First-principles data

formula, space group, case, theory, calculated E_g [eV], experiment
tantalum tungsten carbide Ta2WC3, C2/m, "+2.4% uniaxial strain along [010], other dimensions held", PBEsol, 0.00, -
4H-Br2Cd, -, -, WC, 2.67, Br2Cd (R-3m): band gap 4.47 eV
AlInGa2S6, R3, -, PBEsol0, 2.77, -
ordered Hf0.25Zr0.25Ti0.5S2, P2/m, -, r2SCAN+D3(BJ), 0.55, -
SSeSn, P3m1, -1.2% uniaxial strain along [1-100], PBE+D3(BJ), 0.48, "SSeSn (alloy, P-3m1): band gap 1.59 eV (nanostructure, diffuse reflectance)"
RuIr2NbO8, Cmmm, -, PBE, 0.00, -
copper cadmium arsenide CuCd4As3, P-6m2, at 2 GPa, LDA, 0.00, -
cubic O2Zr, Fm-3m, at 1.5 GPa, HSE06@PBE, 5.35, "O2Zr (cubic fluorite, Fm-3m) at ambient pressure: band gap 5.8 eV (indirect)"
ZnO, F-43m, -2% biaxial strain in the (111) plane, HSE06@PBE, 2.36, "unstrained ZnO (zinc blende, F-43m): band gap 3.27 eV"
In2GaAlO6, P-6m2, at 3 GPa, WC, 1.76, -
hafnium tantalum niobium nitride HfTaNbN3, Imm2, at 4 GPa, optB88-vdW, 0.00, -
lanthanum lutetium aluminum oxide LaLuAl2O6, P-3m1, at 6 GPa, PBE0@PBE, 6.23, -